Computed values

[PBEsol] MoRu (P-6m2): a-axis lattice constant = 2.740 Å, c lattice constant = 4.404 Å, mass density = 11.43 g/cm3, average nearest-neighbor distance = 2.711 Å, shortest interatomic distance = 2.711 Å
[RPBE] cubic RbAu(110) slab (Pm-3m), 14.8 Å film (remark: doubtful: it includes the strain energy of another functional's geometry): surface energy = 0.09 J/m²
[PBE] Ta2W2GeSi7 (Cm), As substituting for Ge, 1 in 4 (remark: doubtful: it includes the strain energy of another functional's geometry): substitution energy = -0.22 eV
[MACE-MPA-0 (machine-learned potential)] orthorhombic ZnGeO₃ (Ibam): mean atomic volume = 14.6 Å3/atom
[r2SCAN] trigonal Ga₅AlP₄As₂ (P3m1), neutral V_Ga center (site 2 of 5), 36-atom cell (remark: doubtful): total spin moment ms of the cell = 0.995 μB
[PBE] monoclinic ZnSnO₃(100) slab (C2/m), 12.6 Å film: computed direct band gap = 0.591 eV [observed: bulk ZnSnO3 (R-3): optical gap = 3.7 eV (at an unstated temperature, by optical absorption)]
[PBE] monoclinic ordered Hf₀.₆Zr₀.₄N (C2/m), Sc_Zr center, 1 in 6: a-axis lattice constant = 5.582 Å, cell length b = 3.224 Å, c lattice constant = 13.32 Å, average distance from the dopant site to its 6 nearest neighbors = 2.280 Å, volume change per atom = -0.410 %
[SevenNet-0 (machine-learned potential)] NaBiSeTe (R3m), (11-20) surface, 4.4 Å film: surface energy = 0.18 J/m²
[PBE] monoclinic TiPtSi₂ (Pm), neutral V_Si center (site 1 of 8), 32-atom cell, from the pure elements (remark: doubtful: it includes the strain energy of another functional's geometry): defect formation energy = 1.70 eV
[r2SCAN+rVV10] orthorhombic Zr₃NbN₄ (Cmmm): electronic DOS in a window of about ±0.4 eV centered on the Fermi energy = 0.350 states/eV per atom
[HSE06@PBE] Cd2SSe (R3m), (11-20) surface, 6.3 Å film: CBM depth below vacuum = 3.85 eV
[PBE] tetragonal NiIn₂(101) slab (I4/mcm), 10.3 Å film (remark: doubtful: it includes the strain energy of another functional's geometry): surface energy = 0.61 J/m²
[PBE] monoclinic ordered Zr₀.₅Ti₀.₅O₂ (P2₁): computed energy gap = 2.61 eV [observed: Zr0.5Ti0.5O2 (alloy, Pbcn): band gap = 3.65 eV (diffuse reflectance at room temperature)]
[revPBE] orthorhombic RuIrCu₆Al₈ (Cmmm): electronic DOS in a window of about ±0.4 eV centered on the Fermi energy = 0.293 states/eV per atom
[PBEsol] OsSe2 (Pnnm), (010) surface, 11.9 Å film (remark: doubtful: the gap is so narrow that the bands may be crossed or inverted): computed direct band gap = 0.408 eV
[PBE] orthorhombic WCrSi₄(100) slab (Cmmm), 4.4 Å film (remark: doubtful): WF = 4.57 eV
[MS2] trigonal HfSSe (P3m1), 2D slab, 1 layer (remark: doubtful: it includes the strain energy of another functional's geometry): cleavage energy Ecl = -0.01 J/m²
[PET-OMAD-S (machine-learned potential)] V2AlC MAX phase (P63/mmc), neutral Al vacancy, 32-atom cell, from the pure elements: defect formation energy = 2.70 eV
[PBEsol] orthorhombic Ta₃Hf₃Ti₂Si₈ (Pmm2): electronic DOS in a window of about ±0.4 eV centered on the Fermi energy = 0.522 states/eV per atom
[PBEsol] WP (P-6m2), (11-20) surface, 9.6 Å film: WF = 4.79 eV
[PBE] GaAlN2 (Cm), (010) surface, 7.9 Å film: VBM depth below vacuum = 5.75 eV
[LDA] TiSnS2Se2 (C2/m): electronic DOS in a window of about ±0.2 eV centered on the Fermi energy = 0.299 states/eV per atom, isotropic shear modulus μ (Hill approximation) = 20.63 GPa, Young's modulus (Voigt–Reuss–Hill average) = 53.14 GPa, νH = 0.288
[PW91] orthorhombic TiVO₄(100) slab (Cmmm), 13.0 Å film: computed energy gap = 0.00 eV
[RPBE] MnP-type PtSi(001) slab, 14.9 Å film: electronic DOS in a window of about ±0.2 eV centered on the Fermi energy = 0.354 states/eV per atom
[PBEsol] Fe, (001) film, about 7 Å thick: net magnetization = 2.65 μB/atom
[PBE+D3(BJ)] tetragonal PbSn₃O₄ (P4mm), 2D slab, 2 layers: cleavage energy Ecl = 0.57 J/m²
[PBE] orthorhombic Pb₃Se₂Te(100) slab (Immm), 8.9 Å film: VBM depth below vacuum = 4.60 eV
[HSE06@PBE] β-MgCl₂, neutral V_Cl center, under +1% of biaxial strain in the (0001) plane, 27-atom cell: computed maximum gap around the Fermi energy = 3.842 eV, computed energy of the lowest unoccupied state relative to the highest occupied state = 1.450 eV, total spin moment ms of the cell = 1 μB, highest spin magnetic moment among all atomic sites = 0.033 μB [observed: undoped MgCl2 (R-3m): band gap = 9.2 eV]
[PBEsol] rhombohedral Y₂Sc₃Al₂N₇ (R3m), Si_N center (site 2 of 7), 14.3% Si: a-axis lattice constant = 3.175 Å, c lattice constant = 58.98 Å, average distance from the dopant site to its 6 nearest neighbors = 2.825 Å, volume change per atom = 8.998 %
[rev-vdW-DF2] Hg2SO4 (P2/c), neutral Hg vacancy, 28-atom cell, from the pure elements: defect formation energy = 2.16 eV
[rev-vdW-DF2] B27 FeB: electronic DOS in a window of about ±0.2 eV centered on the Fermi energy = 0.807 states/eV per atom, spin polarization near EF = -77.42 %, highest spin magnetic moment among all atomic sites = 1.160 μB [observed: ordered moment = 1.1 μB (for Fe, 4 K, magnetisation)]
[PBE] ZrWO5 (Cc) (remark: doubtful: it includes the strain energy of another functional's geometry): formation energy from the elements = -2.58 eV atom⁻¹